First-principles data

At the PET-OMat-S (machine-learned potential) level, L10 PtZn (P4/mmm) shows a ΔEf of -0.57 eV atom⁻¹.

According to GFN1-xTB (tight binding), α-silicon nitride (P31c, #159) (biaxially strained by +1.6% in the (11-20) plane) has a CBM effective mass of 0.89 m_e. Experimentally, Si3N4 (amorphous) has an electron mass of 0.5 m_e (film, approximate value).

At the PBEsol level, ZrNbCN (P4/mmm, #123) shows a lattice parameter along the a axis of 3.205 Å, a c-axis length of 4.477 Å, a ρ_calc of 7.590 g/cm³ and a mean distance to the closest neighbouring atom of 2.238 Å.

At the PET-MAD-S 1.6 (machine-learned potential) level, InAsAl2P4 (P3m1) shows a C44 of 30.44 GPa, a polycrystalline Poisson's ratio ν (Hill average) of 0.326, a longitudinal wave speed cL in a polycrystal of 5.585 km/s, a S-wave velocity of the polycrystalline material of 2.839 km/s and a ΘD (elastic) of 336.9 K.

According to LDA, TaSe2 (P63/mmc) (on the lattice of TaS2) has a DOS within ~0.2 eV of EF of 0.824 states/eV per atom.

At the r2SCAN level, Au3AgSn4 (R3, #146) (remark: doubtful: it includes the strain energy of another functional's geometry) shows a ΔEf of -0.02 eV atom⁻¹.

At the PBE level, GdScF6 (P-3m1, #164) shows a maximum local spin moment of 6.785 μB.

According to MACE-MPA-0 (machine-learned potential), Hf5CN4 (R-3m, #166) (biaxially strained by +1.5% in the (0001) plane) has a volume per atom of 12.0 Å³/atom.

At the LDA level, Sb3AsSe3 (R3m, #160) (-1.2% strain applied along the [1-100] axis) shows a strain-induced change in total energy of 0.395 meV per atom and a uniaxial stress σ (positive in tension) of -0.324 GPa.

At the PBE level, rock-salt lead(II) sulfide (+0.75% strain applied along the [001] axis) shows a strain-induced change in total energy of 0.565 meV per atom and a uniaxial stress σ (positive in tension) of 0.875 GPa.

At the SevenNet-0 (machine-learned potential) level, ordered Cs0.5Na0.5F (R-3m, #166) shows a bulk elastic modulus of 26 GPa.

According to r2SCAN, YCrGe3 (P63/mmc) has a DOS within ~0.2 eV of EF of 0.346 states/eV per atom, a spin polarization ratio near the Fermi energy of -2.80 % and a maximum local spin moment of 1.966 μB.

According to PBE+D3(BJ), 1T-ZrSe2 (P-3m1) (on the lattice of SnSe2) has a C33 of 39.82 GPa, a C44 of 13.62 GPa and a polycrystalline Poisson's ratio ν (Hill average) of 0.183.

At the PBEsol level, ordered Hf0.5Ti0.5O2 (P-4m2, #115) (at 10 GPa) shows a theoretical direct gap Eg,dir of 2.423 eV.

According to MACE-MPA-0 (machine-learned potential), cubic BTO (Pm-3m, #221) (biaxially strained by +1.6% in the (001) plane) has a volume per atom of 13.4 Å³/atom. Measurements on unstrained BaTiO3 (Pm-3m) find a volume of 13.14 Å³/atom (298 K, diffraction).

According to PBEsol, CoAl2 (P-3m1) (at 2 GPa) has a lowest zone-center optical phonon frequency (negative if imaginary) of 177.6 1/cm.

According to RPBE, AlPb2TaO6 (Pmm2) (remark: doubtful: it includes the strain energy of another functional's geometry) has a ΔEf of -1.98 eV atom⁻¹.

According to PET-OMat-S (machine-learned potential), Ti2NbCN2 (I4mm, #107) has a ΔEf of -1.25 eV atom⁻¹.

At the SevenNet-0 (machine-learned potential) level, ordered Ga0.25Al0.75As (Pmm2, #25) shows a bulk elastic modulus of 65 GPa.

According to PBE, silicon dioxide (SiO2) (Pna21, #33) (under +2.25% shear between [100] and [010]) (remark: doubtful) has a reciprocal of the direction-averaged inverse hole effective mass of 2.357 m_e.

At the optB86b-vdW level, SnPbGe2 (P-4m2) (-1.5% biaxial strain in the (110) plane) (remark: doubtful) shows a DOS within ~0.2 eV of EF of 0.127 states/eV per atom.

According to LDA, AlB5N6 (P3m1) has a DOS within ~0.4 eV of EF of 0.106 states/eV per atom.

At the r2SCAN level, molybdenum mononitride (MoN) (P63/mmc, #194) (biaxially strained by +3% in the (0001) plane) shows a DOS within ~0.2 eV of EF of 0.411 states/eV per atom.

At the PBE level, ordered W0.5Mo0.5O3 (Cmm2, #35) (-3% strain applied along the [001] axis) (remark: doubtful) shows a reciprocal of the direction-averaged inverse hole effective mass of 1.777 m_e.